Computed values

* Cs2Mg3Zr2S8 in P-1, #2: r2SCAN+rVV10 calculated bandgap 2.32 eV
* Si5CGe4 in R3m, #160, uniaxial strain ε = -3% along [0001]: LDA density of states within about 0.2 eV of the Fermi energy 0.078 states/eV per atom
* AgCl in P6_3/mmc, #194: r2SCAN (remark: without LO-TO splitting) highest Γ-point phonon frequency 228 cm⁻¹; vs measured: AgCl (Fm-3m): highest zone-centre phonon = 119 cm⁻¹ (25 K, far-infrared reflection)
* ZrTiGe2Si2 in C2, #5: AM05 density of states within about 0.2 eV of the Fermi energy 0.357 states/eV per atom
* 211 MAX phase V2AlC, uniaxial strain ε = -1% along [11-20]: HSE06 (remark: without LO-TO splitting) highest Γ-point phonon frequency 724 cm⁻¹
* Sn2GePb5 in Cmm2: PBEsol E_form 0.25 eV/atom
* YMoGe in P4/nmm, #129: WC calculated bandgap 0.00 eV
* ZrAl2 in P6/mmm, #191, uniaxial strain ε = -4.5% along [1-100]: HSEsol calculated bandgap 0.00 eV; vs measured: unstrained ZrAl2 (P63/mmc): band gap = 0 eV (a metal, no gap)
* Ge4Sn3C in Pm: r2SCAN+SOC mean atomic volume 23.9 Å³ per atom
* Rb4HCl3 in Cmmm, #65, pressurized to 2 GPa: r2SCAN+D3(BJ)-ATM mean high-frequency relative permittivity 2.420, n_∞ (orientational average) 1.556
* In6NP4As in P3m1, #156: LAK mean atomic volume 25.5 Å³ per atom
* Mg3Ir2PdIn3 in P-62m: HSE06 calculated bandgap 0.00 eV
* HfPdNiGa in F-43m, #216: PBEsol bulk modulus B_0 176 GPa
* Ga4TeSe2S in Cm, #8: HSE06+D3(BJ) bulk modulus B_0 36 GPa
* Ga3AlAs3Sb in R3m, #160, strained +1.2% in shear between [0001] and [1-100]: GFN1-xTB (tight binding) (remark: without LO-TO splitting) highest Γ-point phonon frequency 324 cm⁻¹
* AgAlS2 in P4_2/m, #84, lattice parameters set to AgAlSe2 values: r2SCAN min. optical phonon freq. at Γ (imag. as negative) 44.65 cm⁻¹